First-principles data

GFN1-xTB (tight binding) gives Al2In2NP3 (space group Pmm2) (uniaxially strained by +1.5% along [010]) (remark: without LO-TO splitting) a top zone-centre optical mode of 440 cm⁻¹.
r²SCAN predicts that Pb2GeSn (space group Pmm2) (at 3 GPa) (remark: without LO-TO splitting) has a top zone-centre optical mode of 214 cm⁻¹.
HSE predicts that AcScTeO6 (space group P312) (remark: without LO-TO splitting) has a top zone-centre optical mode of 720 cm⁻¹.
GGA-PBEsol predicts that barium zirconate (space group Cmmm) (remark: without LO-TO splitting) has a top zone-centre optical mode of 675 cm⁻¹. Measurements on BaZrO3 (cubic perovskite, Pm-3m) find a highest zone-centre phonon of 516 cm⁻¹ (single crystal, infrared reflectivity with Kramers-Kronig analysis).